KLi₂Sb [Amm2, no. 38] by HSE → electron effective mass m* 0.24 mₑ
WMoRu [P4/nmm, no. 129] by r²SCAN → bulk resistivity × MFP, c direction 25.66 10⁻¹⁶ Ω m²
BaPtPb₃ [I4mm, no. 107] by LDA (remark: doubtful) → density of states within about 0.2 eV of the Fermi energy 0.344 states/eV per atom
bct Si [I4/mmm, no. 139], +0.75% uniaxial strain along [001] by WC → volume per atom 22 Å³ per atom [experiment: unstrained Si (Fd-3m): volume 20.02 Å³/atom (300 K, diffraction)]
MgSiO₃ post-perovskite by PBEsol+D3(BJ) → volume per atom 8 Å³ per atom [experiment: MgSiO3 (Pbca): volume 10.39 Å³/atom (diffraction)]
CrB-type NiB, +3% shear strain between [010] and [100] by r²SCAN (remark: without LO-TO splitting) → ω_max(Γ) 796 cm^-1
Al [P6/mmm, no. 191] by GGA-PBEsol → volume per atom 17 Å³ per atom [experiment: Al (Fm-3m): volume 16.60 Å³/atom (diffraction)]
Cu₂InGaS₄ [I4̄2m, no. 121] by PBEsol+D3(BJ) → harmonic mean of the directional hole effective masses 0.213 mₑ
AlIn3N4 [P-43m], on the lattice of ScIn3N4 by HISS (remark: without LO-TO splitting) → ω_max(Γ) 608 cm^-1
VWCo₂Sb₂ [P4̄m2, no. 115] by MACE-MPA-0 (machine-learned potential) → C44 41.59 GPa, Poisson's ratio (Voigt–Reuss–Hill average) 0.353, longitudinal wave velocity of the polycrystalline aggregate 4.723 km s⁻¹, aggregate shear-wave velocity V_S 2.249 km s⁻¹, Debye temperature (elastic) 294.4 K
C15 ZrCr₂ [Fd3̄m, no. 227] by SevenNet-l3i5 (machine-learned potential) → volume per atom 15 Å³ per atom [experiment: volume 15.65 Å³/atom (diffraction)]
RbCO3 [R-3c] by LDA → lowest optical-branch frequency at the BZ center (negative for an imaginary mode) 40.50 cm^-1
SrAgLiGe₂ [I4̄m2, no. 119] by HSE → volume per atom 21 Å³ per atom
CoNbO3 [R-3] by BLYP (remark: not the ground state) → magnetic moment 0.4 μ_B/atom
BeCN₂ [I4̄m2, no. 119], +4.5% biaxial strain in the (001) plane by TM → calculated bandgap energy 4.0 eV
MgSc₃Ag₂ [P4/mmm, no. 123] by HSE → C33 72.29 GPa, C44 55.94 GPa, Poisson's ratio (Voigt–Reuss–Hill average) 0.278, longitudinal wave velocity of the polycrystalline aggregate 4.810 km s⁻¹, aggregate shear-wave velocity V_S 2.667 km s⁻¹, Debye temperature (elastic) 318.9 K